Simulation summary

GGA-PBEsol gives BeMgZn2Te4 in P-42m a V/N of 27.7 Å^3/atom. mBEEF gives SrNiCu2 in R-3m a V/N of 19.2 Å^3/atom. LDA predicts that L12 NiPt$_3$ in Pm$\bar{3}$m, #221 has a V/N of 13.8 Å^3/atom. rVV10 predicts that Pt$_3$SSe$_2$Te$_3$ in P3m1, #156 (+1% [1$\bar{1}$00] uniaxial strain) has a V/N of 23.7 Å^3/atom. HSEsol predicts that Fe4GaZn in P-1 has a V/N of 12.3 Å^3/atom. MACE-MPA-0 (machine-learned potential) gives Mg$_2$TiSn in P4/mmm, #123 a V/N of 19.8 Å^3/atom. PET-OMat-S (machine-learned potential) gives Ca$_2$AgAuCu$_2$Si$_4$ in C222, #21 a V/N of 17.8 Å^3/atom. LDA gives beta-MoGe$_2$ (-1.2% [100] uniaxial strain) a V/N of 14.6 Å^3/atom. In the lab, unstrained MoGe2 (Pnma) shows a volume of 15.65 Å³/atom (diffraction). HSE predicts that Mg$_2$NbO$_3$ in C2/m, #12 has a V/N of 9.6 Å^3/atom. r²SCAN predicts that Cd4Zn3S5Te2 in R3m has a V/N of 25.3 Å^3/atom. GGA-PBEsol predicts that Sc$_2$TiGaC in P4/mmm, #123 has a V/N of 16.1 Å^3/atom. r²SCAN+rVV10 predicts that HfZrPtSe$_6$ in Cm, #8 has a V/N of 24.1 Å^3/atom. r²SCAN+rVV10 gives V$_6$Mo$_3$TiCr$_2$ in Immm, #71 a V/N of 13.6 Å^3/atom. HSE06+D3(BJ) gives ZrTiSe$_6$ in Pm, #6 a V/N of 21.2 Å^3/atom. r²SCAN predicts that NaKS in F-43m has a V/N of 28.9 Å^3/atom. PET-MAD-S 1.6+D3(BJ) (machine-learned potential) gives Al$_5$As$_2$P$_3$ in R3m, #160 (+1.5% isotropic strain within the (0001) plane) a V/N of 21.6 Å^3/atom.